First-principles data

Formula; Space group; Case; Method; Remark; Result; expt.
Ba3Ag5; Cmcm; -; DFT-PBEsol; -; "electronic DOS in a window of about ±0.4 eV centered on the Fermi energy 0.492 states/eV per atom; Voigt–Reuss–Hill shear modulus 16.29 GPa; Hill Young's modulus E_H 42.18 GPa; ν_VRH 0.294; longitudinal wave speed c_L in a polycrystal 2.850 km/s; transverse sound velocity v_t of the polycrystalline aggregate 1.539 km/s"; -
TaFeAs; Pnma; Sc_Ta defect, 1 of 8 replaced; DFT-r2SCAN; -; electronic DOS in a window of about ±0.4 eV centered on the Fermi energy 0.536 states/eV per atom; -
BaHgSnS4; Ama2; Hg_i^0 defect, supercell of 28 atoms; DD-r²SCANH; doubtful: the cells may differ in a second way, such as a distortion that only some of them made, so their differences needn't come from the stated change; "calculated largest eigenvalue gap in the neighborhood of the Fermi level 2.919 eV; calculated electronic gap between occupied and empty levels 2.919 eV"; undoped BaHgSnS4 (Ama2): band gap 2.77 eV (powder)
As3Se4; R-3m; -; DFT (LDA); -; electronic DOS in a window of about ±0.2 eV centered on the Fermi energy 0.431 states/eV per atom; -